Simulation summary

formula  space group  system  functional  remark  result  experiment
CaPtCuGe2  I-4m2  -  MS-PBEl  -  E_f -0.60 eV atom⁻¹  -
RbKF2  Fm-3m  -  DFT-HSE06  -  lowest optical phonon frequency at Γ (imaginary shown as negative) 114.5 cm⁻¹  -
BaNa2La  P4/mmm  -  DFT (LDA)  doubtful  Fermi velocity averaged over the Fermi surface 2.576 10⁵ m/s  -
PbI2  Pnma  -  DFT-HSE06  -  calculated band-gap energy 3.01 eV  PbI2 (hexagonal, P-3m1): band gap 2.3 eV (300 K, direct)
LuSbO4  I41/a  -  DFT-HSE06  without LO-TO splitting  highest phonon wavenumber at q = 0 (without LO–TO splitting) 753 cm⁻¹  -
In3GaP3As  Cm  in the unit cell of In3GaP3Sb  DFT-r2SCAN  -  mean nearest-neighbour (NN) spacing 2.526 Å; mean bond length between the As site and its 4 nearest neighbours 2.642 Å  -
Ti2AlC MAX phase  P63/mmc  -  DFT-r2SCAN  -  ρ_ph(300 K) in the ab plane 8.393 micro-ohm cm; phonon-limited resistivity along the c axis at room temperature 32.82 micro-ohm cm; total EPC strength λ 0.161; electronic MFP λ_e (T = 300 K) 15.65 nm  resistivity 23 μΩ cm (300 K), resistivity 36 μΩ cm (295 K)
Br  Fmmm  under an applied pressure of 2 GPa  r²SCAN+D3(BJ)  -  volume per atom 29.9 A^3/atom  Br (Cmce) at ambient pressure: volume 32.99 Å³/atom (170 K, diffraction)